Compound & Space group & System & Method & Remark & Result & observed \\
\hline
SrSnZr2O6 & R3 & at 8 GPa & DFT-HSE06 & - & computed smallest direct gap 3.955 eV & - \\
PbZn3S2Se2 & Pmm2, #25 & - & HSE12s & - & electron effective mass m* 0.46 m0 & - \\
CsCl-type VRu & - & starting from the P4/mmm structure & DFT (LDA) & - & elastic stiffness coefficient c44 109.2 GPa; relative energy E_rel vs. the CsCl-type polymorph 0.00 meV/atom; VRH Poisson's ratio 0.370; aggregate compressional wave velocity VP 6.349 km s⁻¹; transverse wave speed cT in a polycrystalline solid 2.887 km s⁻¹; ΘD (elastic) 413.8 K & - \\
LuRu2GeSi & I4mm, #107 & lattice fixed to that of LaRu2GeSi & MVS & - & density of states within about 0.2 eV of the Fermi energy 0.515 states/eV per atom & - \\
MoZrW2C4 & P2/m, #10 & - & r2SCAN+SOC & - & ΔHf -0.2 eV per atom & - \\
Mo4W5 & C2/m & -2% biaxial strain in the (001) plane & DFT-r2SCAN & - & lattice parameter a 9.295 angstrom; unit-cell parameter b 4.387 angstrom; c lattice constant 8.229 angstrom; density 15.54 g/cm³; average nearest-neighbor distance ⟨dNN⟩ 2.683 angstrom; minimum first-shell distance around Mo 2.681 angstrom & - \\
HfTi3C2N2 & Pmmm, #47 & (001) plane strained biaxially by +1% & GFN1-xTB (tight binding) & - & energy difference ΔE with respect to the unstrained lattice 2.897 meV/atom; average in-plane normal stress (+ tensile, − compressive) 3.926 GPa & - \\
WSSe & P-6m2, #187 & P-6m2-ordered, unlike-pair fraction 0% & GFN1-xTB (tight binding) & doubtful: it relaxed to a cell whose proportions differ from the given one's by over 8% & computed band gap 1.3 eV & WSSe (P3m1): optical gap = 1.9 eV (film, 1 layer, 0 K, photoluminescence) \\
Cd3Hg2Te5 & Imm2, #44 & - & evGW@r2SCAN & - & computed band gap 0.8 eV & - \\
BaAl2S4 & I422, #97 & - & PET-MAD-S 1.6 (machine-learned potential) & - & bulk elastic modulus 36 GPa & - \\
Fe2Rh2Pd3 & R3m, #160 & - & MACE-MPA-0 (machine-learned potential) & - & mean atomic volume 14 Å³ per atom & - \\
baddeleyite-type TiO2 & P2_1/c, #14 & - & mBEEF & - & hole effective mass mh* harmonically averaged over directions 1.077 m0 & TiO2 (anatase, I41/amd): hole mass = 0.8 m_e (298 K) \\